First-principles data

C₄H₆Cl₁₀Si₄ (P-1), pressure: 8 GPa by r²SCAN+D3(BJ) => length of lattice vector a 5.573 Å, b 7.345 Å, cell parameter along the c axis 8.281 Å, theoretical density 2.582 g/cm3, average distance from each atom to its closest neighbor 1.600 Å, shortest center-to-vertex distance in the H coordination polyhedron 1.088 Å; vs expt.: C4H6Cl10Si4 (P-1): a = 6.19, b = 8.397, c = 9.041 Å (single crystal, 293 K, single-crystal X-ray diffraction, on the paper's own axes)
ordered Sn₀.₂Ge₀.₄Si₀.₄ (Imm2), uniaxial [100] strain of +1.5% by DFT-r2SCAN => length of lattice vector a 4.122 Å, b 4.061 Å, cell parameter along the c axis 28.75 Å, theoretical density 4.419 g/cm3, average distance from each atom to its closest neighbor 2.469 Å, shortest center-to-vertex distance in the Si coordination polyhedron 2.407 Å
BaGe₃Te₄ (Pm), +1.5% biaxial strain parallel to (100) by DFT-r2SCAN => length of lattice vector a 4.601 Å, b 4.382 Å, cell parameter along the c axis 13.14 Å, theoretical density 5.462 g/cm3, average distance from each atom to its closest neighbor 2.831 Å, shortest center-to-vertex distance in the Ba coordination polyhedron 3.412 Å
perfluoronaphthalene (C₁₀F₈), uniaxial [010] strain of +1.6% by rVV10 => length of lattice vector a 9.048 Å, b 6.147 Å, cell parameter along the c axis 8.621 Å, theoretical density 2.094 g/cm3, average distance from each atom to its closest neighbor 1.358 Å, shortest center-to-vertex distance in the C coordination polyhedron 1.344 Å
C₁₂H₂₀CoN₂O₁₂ (C2/m), pressure: 1 GPa by rVV10 => length of lattice vector a 11.74 Å, b 9.441 Å, cell parameter along the c axis 7.453 Å, theoretical density 1.782 g/cm3, average distance from each atom to its closest neighbor 1.128 Å, shortest center-to-vertex distance in the C coordination polyhedron 1.085 Å
Mn2CoInN (P4/mmm) by DFT-PBEsol => length of lattice vector a 3.783 Å, cell parameter along the c axis 3.918 Å, theoretical density 8.813 g/cm3, average distance from each atom to its closest neighbor 2.062 Å, shortest center-to-vertex distance in the Mn coordination polyhedron 1.892 Å, longest Mn bond length in the first coordination shell 1.892 Å
V₂B₂C (Cmcm) by DFT-PBE => length of lattice vector a 3.144 Å, b 17.68 Å, cell parameter along the c axis 2.950 Å
Cd₃S₂Te (Cm) by DFT-HSE06 => length of lattice vector a 7.481 Å, b 12.97 Å, cell parameter along the c axis 7.489 Å, theoretical density 5.127 g/cm3, average distance from each atom to its closest neighbor 2.596 Å, cell angle beta (conventional cell) 109.4 °
Sn2Ge2SeSTe2 (Pm), at 2 GPa by DFT-HSE06 => length of lattice vector a 7.146 Å, b 4.126 Å, cell parameter along the c axis 7.400 Å, theoretical density 6.021 g/cm3, average distance from each atom to its closest neighbor 2.768 Å, shortest center-to-vertex distance in the Se coordination polyhedron 2.824 Å
MgCuPI (Pmm2) by DFT-r2SCAN => length of lattice vector a 3.707 Å, b 4.305 Å, cell parameter along the c axis 6.465 Å, theoretical density 3.955 g/cm3, average distance from each atom to its closest neighbor 2.449 Å
Mg6CuGa (Amm2) by DFT-r2SCAN => length of lattice vector a 4.798 Å, b 6.236 Å, cell parameter along the c axis 10.35 Å, theoretical density 2.993 g/cm3, average distance from each atom to its closest neighbor 2.943 Å, shortest center-to-vertex distance in the Ga coordination polyhedron 2.955 Å
nickel molybdenum fluoride NiMoF₆ (R-3), uniaxial [0001] strain of -1.2% by DFT-HSE06 => length of lattice vector a 5.246 Å, cell parameter along the c axis 13.73 Å, theoretical density 4.090 g/cm3, average distance from each atom to its closest neighbor 1.957 Å, shortest center-to-vertex distance in the Mo coordination polyhedron 1.950 Å, longest Mo bond length in the first coordination shell 1.950 Å
BiIn2SbTe6 (Cm) by r²SCAN+D3(BJ) => length of lattice vector a 20.74 Å, b 4.290 Å, cell parameter along the c axis 7.415 Å, theoretical density 6.730 g/cm3, average distance from each atom to its closest neighbor 2.968 Å, cell angle beta (conventional cell) 97.35 °
delta-tungsten mononitride by DFT-r2SCAN => length of lattice vector a 2.854 Å, cell parameter along the c axis 2.888 Å, theoretical density 16.13 g/cm3, average distance from each atom to its closest neighbor 2.191 Å, shortest center-to-vertex distance in the W coordination polyhedron 2.191 Å, longest W bond length in the first coordination shell 2.191 Å; vs expt.: a = 2.9 Å (hP2), density 15940 kg/m³ (hexagonal)
CaCrNiAs2 (I-4m2), spins 120° spiral by DFT-PBEsol => length of lattice vector a 3.896 Å, cell parameter along the c axis 11.16 Å, theoretical density 5.895 g/cm3, average distance from each atom to its closest neighbor 2.503 Å
yttrium aluminum oxide Y₃AlO₆ (R3), pressure: 12 GPa by DFT-PBEsol => length of lattice vector a 5.452 Å, cell parameter along the c axis 13.48 Å, theoretical density 5.593 g/cm3, average distance from each atom to its closest neighbor 1.979 Å, shortest center-to-vertex distance in the Al coordination polyhedron 1.886 Å, longest Al bond length in the first coordination shell 1.919 Å
iron cobalt carbide FeCoC (P2/m), parallel spins by DFT-PBEsol => length of lattice vector a 4.299 Å, b 2.827 Å, cell parameter along the c axis 4.396 Å, theoretical density 7.882 g/cm3, average distance from each atom to its closest neighbor 1.884 Å
Sr2Cu2ZrSe5 (C2/m), +1.5% uniaxial strain along [010] by DFT-r2SCAN => length of lattice vector a 13.52 Å, b 4.106 Å, cell parameter along the c axis 9.497 Å, theoretical density 5.530 g/cm3, average distance from each atom to its closest neighbor 2.576 Å, shortest center-to-vertex distance in the Cu coordination polyhedron 2.405 Å
Mn-Fe compound MnFe (Cmmm), -1.2% biaxial strain parallel to (010) by DFT-PBEsol (remark: doubtful) => length of lattice vector a 3.426 Å, b 10.50 Å, cell parameter along the c axis 3.431 Å, theoretical density 8.941 g/cm3, average distance from each atom to its closest neighbor 2.425 Å, shortest center-to-vertex distance in the Mn coordination polyhedron 2.424 Å
Al₅As₃Se₃ (Pmm2), pressure: 2 GPa by DFT-HSE06 => length of lattice vector a 3.906 Å, b 11.70 Å, cell parameter along the c axis 5.588 Å, theoretical density 3.879 g/cm3, average distance from each atom to its closest neighbor 2.383 Å, shortest center-to-vertex distance in the As coordination polyhedron 2.419 Å
B2 PtTi (Pm-3m), pressure: 16 GPa by DFT-r2SCAN => length of lattice vector a 3.093 Å, theoretical density 13.63 g/cm3, average distance from each atom to its closest neighbor 2.679 Å, average nearest-neighbor distance at the 8-coordinate Pt site 2.679 Å; vs expt.: PtTi (Pm-3m) at ambient pressure: a = 3.192 Å (diffraction)
plutonium monosilicide (PuSi) (Pnma) by DFT-PBEsol => length of lattice vector a 7.812 Å, b 3.810 Å, cell parameter along the c axis 5.622 Å, theoretical density 10.80 g/cm3, average distance from each atom to its closest neighbor 2.673 Å; vs expt.: a = 7.933, b = 3.847, c = 5.727 Å (diffraction, on the paper's own axes), density 10.152 g/cm³ (X-ray)
K₂Ga₂O₂TeS (Pmm2) by DFT-r2SCAN => length of lattice vector a 3.343 Å, b 4.005 Å, cell parameter along the c axis 13.77 Å, theoretical density 3.686 g/cm3, average distance from each atom to its closest neighbor 2.235 Å
Nb2TiN3 (Immm), -1.5% biaxial strain in the (100) plane by DFT-r2SCAN => length of lattice vector a 3.091 Å, b 4.282 Å, cell parameter along the c axis 9.192 Å, theoretical density 7.526 g/cm3, average distance from each atom to its closest neighbor 2.122 Å, shortest center-to-vertex distance in the Nb coordination polyhedron 2.149 Å
ordered Mg₀.₂₅Cd₀.₇₅Se₀.₇₅Te₀.₂₅ (Pmm2), -0.5% biaxial strain parallel to (001) by DFT-r2SCAN => length of lattice vector a 4.041 Å, b 5.722 Å, cell parameter along the c axis 8.189 Å, theoretical density 6.367 g/cm3, average distance from each atom to its closest neighbor 2.811 Å, shortest center-to-vertex distance in the Cd coordination polyhedron 2.828 Å
Ta-Ir-Al compound Ta₂IrAl₃ (P6₃/mmc), pressure: 4 GPa by DFT-r2SCAN => length of lattice vector a 5.096 Å, cell parameter along the c axis 7.988 Å, theoretical density 11.74 g/cm3, average distance from each atom to its closest neighbor 2.618 Å, shortest center-to-vertex distance in the Ta coordination polyhedron 2.859 Å, longest Ta bond length in the first coordination shell 3.154 Å
C₆H₈N₂O₂ (P2₁/c), pressure: 1.5 GPa by HSE06+D3 => length of lattice vector a 3.835 Å, b 8.727 Å, cell parameter along the c axis 8.688 Å, theoretical density 1.632 g/cm3, average distance from each atom to its closest neighbor 1.160 Å, shortest center-to-vertex distance in the C coordination polyhedron 1.082 Å; vs expt.: C6H8N2O2 (P21/c): a = 3.997, b = 8.918, c = 8.925 Å (single crystal, 173 K, single-crystal X-ray diffraction, on the paper's own axes)
anti-CdI2-type dititanium monoxide (P-3m1) by DFT-r2SCAN => length of lattice vector a 2.957 Å, cell parameter along the c axis 4.820 Å, theoretical density 5.083 g/cm3, average distance from each atom to its closest neighbor 2.145 Å, shortest center-to-vertex distance in the Ti coordination polyhedron 2.145 Å, longest Ti bond length in the first coordination shell 2.145 Å; vs expt.: a = 2.959 Å (anti-CdI2 type, 298 K), density 5 g/cm³ (hexagonal, X-ray density)
Co-Pd-Ni compound Co₃PdNi₄ (C2/m), pressure: 10 GPa by DFT-PBEsol => length of lattice vector a 7.834 Å, b 3.454 Å, cell parameter along the c axis 6.932 Å, theoretical density 10.21 g/cm3, average distance from each atom to its closest neighbor 2.402 Å, shortest center-to-vertex distance in the Co coordination polyhedron 2.380 Å
Pt2NiAl3 (R3m) by DFT-r2SCAN => length of lattice vector a 4.048 Å, cell parameter along the c axis 20.86 Å, theoretical density 8.915 g/cm3, average distance from each atom to its closest neighbor 2.500 Å
C₆H₁₈BGaO (P2₁/c) by HSE06+D3 => length of lattice vector a 11.12 Å, b 7.607 Å, cell parameter along the c axis 12.22 Å, theoretical density 1.339 g/cm3, average distance from each atom to its closest neighbor 1.155 Å, cell angle beta (conventional cell) 116.3 °; vs expt.: a = 11.531, b = 7.647, c = 12.552 Å (single crystal, 190 K, single-crystal X-ray diffraction, on the paper's own axes)
sodium metathioantimonite (NaSbS₂) (C2/m), +1.5% biaxial strain parallel to (001) by DFT-r2SCAN => length of lattice vector a 12.90 Å, b 5.633 Å, cell parameter along the c axis 5.860 Å, theoretical density 3.646 g/cm3, average distance from each atom to its closest neighbor 2.578 Å, shortest center-to-vertex distance in the Sb coordination polyhedron 2.416 Å; vs expt.: unstrained NaSbS2 (β, NaCl type, high-temperature modification, Fm-3m): density 3.54 g/cm³ (directly measured, not X-ray density)